Calculated properties

tetragonal GeLi2PbS4 (space group I-42m), geometry optimized with r2SCAN
functional: CAM-B3LYP
theoretical VBM–CBM gap: 5.64 eV
measured: band gap = 2.41 eV (tetragonal)

monoclinic CaCuO7P2 (space group P21/c)
functional: r2SCAN+D3
theoretical VBM–CBM gap: 1.57 eV

trigonal P2Pd3S8 (space group P-3m1), structure from r2SCAN with the rVV10 vdW correction
functional: G0W0 from r2SCAN
theoretical VBM–CBM gap: 2.64 eV
measured: optical gap = 2.2 eV (approximate value)

BaCrO4 (space group Pnma)
functional: PBE+U
theoretical VBM–CBM gap: 2.87 eV
measured: band gap = 2.63 eV (powder, UV-visible diffuse reflectance)

CdI2-type I2Mg
functional: PBE0
theoretical VBM–CBM gap: 5.32 eV

foordite (Nb2O6Sn)
functional: r2SCAN, corrected for spin-orbit coupling
theoretical VBM–CBM gap: 1.93 eV
measured: band gap = 2.4 eV

SrB4O7 (space group Pmn21)
functional: r2SCAN+rVV10
theoretical VBM–CBM gap: 8.03 eV
measured: optical gap = 10.33 eV (orthorhombic Pmn21, optical absorption edge)

defect chalcopyrite Ga2HgS4 (space group I-4)
functional: optB88-vdW
theoretical VBM–CBM gap: 1.47 eV
measured: band gap = 2.79 eV (300 K, data interpreted as indirect gap, unpolarized, optical measurements)

tetragonal OS6Sn2Sr2Zn (space group P-421m), geometry optimized with r2SCAN
functional: LC-ωPBE
theoretical VBM–CBM gap: 8.18 eV
measured: band gap = 3.52 eV (tetragonal)

rock-salt OSr (space group Fm-3m)
functional: PBE+D3
theoretical VBM–CBM gap: 3.32 eV
measured: band gap = 5.8 eV

tetragonal P2S8Zn3 (space group P-4n2), geometry optimized with r2SCAN
functional: an optimally tuned hybrid with spin-orbit coupling
theoretical VBM–CBM gap: 4.13 eV
measured: band gap = 3.12 eV (optical)

orthorhombic CdCsDySe3 (space group Cmcm), structure from r2SCAN with the rVV10 vdW correction
functional: DD-r2SCANH
remark: 4f levels left out
theoretical VBM–CBM gap: 3.74 eV
measured: band gap = 2.51 eV (single crystal, (001) face)

tetragonal Cs5P5Se12 (space group P-4)
functional: MS2
theoretical VBM–CBM gap: 1.95 eV
measured: optical gap = 2.17 eV (approximate absorption edge)

Zn2In2S5 (space group R3m), on the r2SCAN+rVV10 structure
functional: DD-RSH-CAM with spin-orbit coupling
theoretical VBM–CBM gap: 1.19 eV
measured: band gap = 2.62 eV (IIIa, 300 K, direct, E perpendicular to c, reflection)

rhombohedral Bi2Te3 (space group R-3m)
functional: HSE06+D3
theoretical VBM–CBM gap: 0.63 eV
measured: band gap = 0.13 eV (298 K)

monoclinic MoO7TeZn2 (space group P21)
functional: HSE06+D3
remark: D3 may have made this false
theoretical VBM–CBM gap: 4.90 eV